Formula & Symmetry & Functional & Remark & Result & measured \\
\hline
LaSnBi intermetallic & Cmcm & r²SCAN+rVV10, for the best-conducting or the mean polarisation & above a zero of ε1 at 2.38 eV that is too damped to count & energy of the first plasmon for the polarisation of highest conductivity or averaged over polarisations 13.19 eV & - \\
WSbAsO6 & Amm2 & r²SCAN with the gap of HSE06, with independent particles & - & film extinction coefficient at 248 nm 0.38; thin-film refractive index (n) at λ = 248 nm 2.80 & - \\
calcium mercury cadmium selenide (CaHgCd$_{2}$Se$_{4}$) & I$\bar{4}$2m & r²SCAN's bands fitted to HSE06's (with spin-orbit coupling) & - & band-gap energy of the bands employed, from HSE06 with spin-orbit coupling (SOC) 1.73 eV & - \\
TaNi$_{6}$In intermetallic & P4/mmm & the Boltzmann equation for a metal (r²SCAN, scaled by Ziman's formula, with PBEsol's spin-orbit correction) & - & electrical resistivity due to phonon scattering at 77 K in the Ziman approximation, using r2SCAN with any correction for spin-orbit interaction 2.09 μΩ·cm & - \\
Pd5HoAs & P4/mmm & isotropic Eliashberg theory in r²SCAN & - & isotropic Eliashberg T$_{c}$ (r2SCAN, SOC-corrected where applicable) 0.0 K & - \\
SrPdTl$_{2}$ intermetallic & Cmcm & r²SCAN & - & cell volume per atom 25.9 Å^3/atom & volume = 25.20 Å³/atom (273 K, diffraction) \\
neodymium lead oxide (Nd$_{2}$PbO) & I$\bar{4}$2d & HSE & - & formation enthalpy -1.69 eV/atom & - \\
(CH7N4)2(C3H2N8) & P21 & an optimally tuned hybrid & - & computed band gap E$_{g}$ 8.35 eV & - \\